DFT results

At the PBEsol level, spinel N<sub>4</sub>Zr<sub>3</sub> shows an E<sub>f</sub> of -1.7 eV per atom.
According to HSE06@PBE, CsI<sub>3</sub>Pb in Pm-3m has a computed electronic band gap of 1.6 eV.
At the PET-OMAD-S (machine-learned potential) level, Al<sub>2</sub>As<sub>2</sub>ScTa in F222 shows a V/N of 17 Å^3/atom.
According to PET-OMat-S (machine-learned potential), In2Si2O7 in C2/m (+3% biaxial strain in the (100) plane) has an energy relative to the unstrained structure of 15.55 meV per atom and a mean in-plane normal stress in the tension-positive convention of 6.508 GPa.
At the PBE level, BiNaO<sub>2</sub> in P4mm (under an applied pressure of 2.5 GPa) shows a relative volume variation of -9.543 %.
At the PW91 level, a sheet of MoS<sub>2</sub>Se<sub>6</sub>W<sub>3</sub> (both in-plane lattice constants changed by -1%) (remark: doubtful) shows an ionization potential (IP) of 5.4 eV.
As measured, GaP (wurtzite, P63mc) has a band gap of 2.13 eV (nanostructure, 4 K). At the GW (G0W0 from PBE) level, 2H-GaP shows a computed electronic band gap of 2.1 eV.
At the PBEsol level, BGaP<sub>2</sub> in R3m shows an a-axis length of 3.509 Å, a c of 17.58 Å, a density of 3.786 g/cm3, a mean NN distance of 2.068 Å, a distance from boron to the closest atom in its first coordination shell of 1.956 Å and a longest B–neighbour distance in the first coordination sphere of 2.113 Å.